First-principles data

crystal  space group  case  observed  theory  remark  result
tetragonal Fe2 Pd1 Pt1  P4/mmm  -2% equibiaxial strain in (100)  -  GGA-PBE  -  net magnetic moment μ 1.61 μB per atom
goethite (HFeO2)  -  ferromagnetically ordered  -  GGA-PBE  -  net magnetic moment μ 1.03 μB per atom
orthorhombic TiSiO4 (titanium orthosilicate)  Cmmm  uniaxially strained by +2% along [001], zero transverse strain  -  LDA  -  E_strained − E_unstrained 6.435 meV per atom; tension-positive uniaxial stress 11.36 GPa
β-dimolybdenum nitride  -  +3.6% (001) biaxial strain, out-of-plane dimension fixed  unstrained Mo2N (phase not stated): band gap = 0 eV (a metal, no gap)  GGA-PBEsol  -  computed band gap 0.00 eV
monoclinic Sn1 Te2 Zn1  Cm  -  -  GGA-PBE  -  lowest optical-branch frequency at the BZ center (negative for an imaginary mode) 59.14 cm⁻¹
B2 titanium monoaluminide  -  -  TiAl (P4/mmm): density = 3.9 g/cm³  r²SCAN  -  mass per unit volume 3.895 g/cm3; average nearest-neighbor distance 2.747 Å; length of lattice vector a 3.172 Å; d_min(Al–any atom) 2.747 Å
rhombohedral N6 Nb5 Zr1  R32  -  -  PET-OMat-S (machine-learned potential)  -  average volume per atom 11.1 Å^3/atom
hexagonal lanthanum(III) oxide  P-3m1  +0.75% equibiaxial strain in (0001)  unstrained La2O3 (P-3m1): band gap = 6.0 eV (indirect, approximate)  GW (G0W0@PBEsol)  -  computed band gap 5.32 eV
Bi1 Cl4 Li1  -  freestanding sheet, +1.5% in-plane biaxial strain  -  HSE06@PBE  -  computed band gap 3.76 eV
rhombohedral Al1 As1 Cl1 Cu1  R3m  -  -  PBEsol+U  -  reciprocal of the direction-averaged inverse hole effective mass 0.294 m_e
monoclinic Nb2 S5  P2/m  -  -  GGA-PBE  -  DOS at the Fermi level 0.729 states/eV per atom; energy per atom referenced to the C2/m structure 57.88 meV per atom
KCrBr3  Pm-3m  -  -  GGA-PBEsol  -  average volume per atom 27.6 Å^3/atom
W2MoO9  Cmmm  +0.75% shear strain between [100] and [010]  -  GGA-PBE  doubtful  reciprocal of the direction-averaged inverse hole effective mass 1.733 m_e
rhombohedral Cd1 S1 Se1 Zn1  R3m  +1% (0001) biaxial strain, out-of-plane dimension fixed  Cd0.5Zn0.5S0.5Se0.5 (wurtzite, P63mc): band gap = 2.45 eV (film, 300 K, optical transmission)  HSE06@PBE  -  computed band gap 1.51 eV
trigonal TiS2 (titanium(IV) sulfide)  P-3m1  +3% equibiaxial strain in (0001)  -  LDA  without LO-TO splitting  ω_max(Γ) 366 cm⁻¹
tetragonal Nb8 Ru4 Sn1 V1  I4/mcm  -  -  GGA-PBE  -  average volume per atom 17.2 Å^3/atom